Simulation summary

DFT-PBEsol predicts that orthorhombic Bi2Se3 (bismuth(III) selenide) (space group Pnma) (at 6 GPa) has a CBM effective mass of 0.27 m_e. Experimentally, Bi2Se3 (R-3m) at ambient pressure has an electron mass of 0.155 m_e. PET-OMat-S (machine-learned potential) gives tetragonal MnVP (space group P4/nmm) a ΔEf of -0.7 eV/atom. PBE+D3(BJ) predicts that monoclinic H2CdGeO4 (space group Pm) (biaxially strained by -3% in the (001) plane) has a CBM effective mass of 0.28 m_e. hybrid DFT (HSE06) gives trigonal SnGe2Te3 (space group P-3m1) a calculated lowest direct band-gap energy E_dir of 0.330 eV. hybrid DFT (HSE06) gives monoclinic SnPb4S2Te3 (space group C2/m) (biaxially strained by +1% in the (001) plane) a calculated lowest direct band-gap energy E_dir of 0.485 eV. DFT-PBE gives ZnTe (space group F-43m) (+1% biaxial strain in the (001) plane) a volume per atom of 30 Å³/atom. In the lab, unstrained ZnTe (F-43m) shows a volume of 28.08 Å³/atom (diffraction). PET-OMAD-S (machine-learned potential) predicts that cubic B4N3P (space group P-43m) has a ΔEf of -0.7 eV/atom. MACE-MPA-0 (machine-learned potential) predicts that cubic Ni4TaTi (space group F-43m) has a volume per atom of 13 Å³/atom. PET-MAD-S 1.6+D3(BJ) (machine-learned potential) predicts that Li5NCl2 (space group R-3m) has a lowest zone-center optical phonon frequency (negative if imaginary) of 112.4 1/cm. DFT-PBEsol predicts that fergusonite yttrium niobate (space group C2/c) (uniaxially strained by +2.25% along [001]) has a volume per atom of 12 Å³/atom. As measured, unstrained YNbO4 (C2/c) has a volume of 12.22 Å³/atom (diffraction). DFT (r2SCAN) gives hexagonal GaAs (gallium(III) arsenide) (space group P63/mmc) (at 12 GPa) a DOS(EF) of 0.342 states/eV per atom. DFT-PBEsol predicts that Sn3CGe2 (space group P3m1) has a second-order elastic constant C44 of 31.39 GPa. DFT-PBE predicts that monoclinic In2GaBP4 (space group Pm) (strained +1.5% in shear between [010] and [001]) has an energy relative to the unstrained structure of 0.461 meV per atom and a shear stress σs of 0.471 GPa. DFT (LDA) gives a sheet of InB2N3 (+0.75% uniaxial strain in its plane, at right angles to a shortest lattice vector) an energy relative to the unstrained structure of 1.026 meV per atom and a 2D uniaxial stress σ (positive in tension) of 1.289 N/m. DFT (LDA) predicts that LuYSi2O7 (space group C2/c) has a calculated lowest direct band-gap energy E_dir of 4.585 eV. AM05 predicts that cubic MoK3Br6 (space group Fm-3m) has a maximum site-projected spin moment of 2.386 Bohr magnetons. DFT-PBEsol predicts that rock-salt tin(II) telluride has a lattice parameter a of 6.286 Å, a calculated density of 6.586 g/cm^3, an average nearest-neighbor distance of 3.143 Å, a min. Te–1NN distance of 3.143 Å and a largest Te–ligand distance in the first coordination shell of 3.143 Å. Experiment gives it a = 6.313 Å (fcc, 298 K) and a density of 6.44 g/cm³ (rock salt, 300 K). PBE+U gives monoclinic NiCr2Ag3O6 (space group C2/m) a net magnetization of 0.6 Bohr magnetons per atom. PBE+U predicts that CsK2Ni2F7 (space group I4/mmm) has a volume per atom of 16 Å³/atom. DFT-PBEsol predicts that AgCuCoSn (space group F-43m) (at 10 GPa) has a DOS near EF (about ±0.2 eV) of 0.684 states/eV per atom, an average vF of 4.850 10⁵ m/s and a spin polarization near the Fermi level of -13.89 %. PET-MAD-S 1.6 (machine-learned potential) gives tetragonal In2NAs (space group P-4m2) a bulk modulus B0 of 87 GPa. MACE-MPA-0 (machine-learned potential) gives monoclinic NbTaSi4 (space group P2) a ΔEf of -0.5 eV/atom. DFT-PBEsol gives tetragonal GaFe6Si (space group P4/mmm) (at 10 GPa) a net magnetization of 1.6 Bohr magnetons per atom. DFT (r2SCAN) predicts that trigonal Mo4S3Se4Te (space group P3m1) has a CBM effective mass of 0.56 m_e.